| formula | space group | case | method | remark | ionization energy [eV] | measured |
|---|---|---|---|---|---|---|
| PtTe2 | - | sheet | rSCAN | - | 5.05 | - |
| (010)-oriented monoclinic Li3Al2GaO6 surface | C2/m | d_slab = 4.3 Å | r²SCAN | - | 5.66 | - |
| (010)-oriented orthorhombic YIn2N3 surface | Immm | d_slab = 9.7 Å | HSEsol | - | 4.66 | - |
| MgZn3S3Se | Cm | (010) surface, 3.9 Å film | GGA-PBEsol | - | 6.32 | - |
| (110)-oriented chalcopyrite BeSiAs2 surface | I-42d | d_slab = 3.8 Å | WC | - | 5.64 | - |
| BP | - | thin film exposing the (110) face, about 11 Å thick, with nitrogen in place of the outermost phosphorus | GGA-PBE | - | 4.99 | - |
| (100)-oriented orthorhombic BiInO3 surface | Pnma | d_slab = 9.1 Å | GGA-PBEsol | - | 5.87 | - |
| Si3N4 | - | thin film exposing the (0001) face, about 7 Å thick, with arsenic in place of the outermost nitrogen | LDA | - | 5.53 | - |
| ZnS | - | thin film exposing the (10-10) face, thickness: approx. 13 Å | r²SCAN | - | 6.28 | - |
| HgP4 | P21/c | (010) surface, 13.0 Å film | r²SCAN | - | 5.06 | - |
| (11-20)-oriented trigonal Hg2SeTe surface | P3m1 | d_slab = 9.1 Å | GGA-PBE | - | 5.30 | - |
| 3R-WS2 | R3m | nanosheet, N = 3 layers | LDA | doubtful | 5.16 | WS2 (R3m): ionisation energy = 5.74 eV (film, 1 layer) |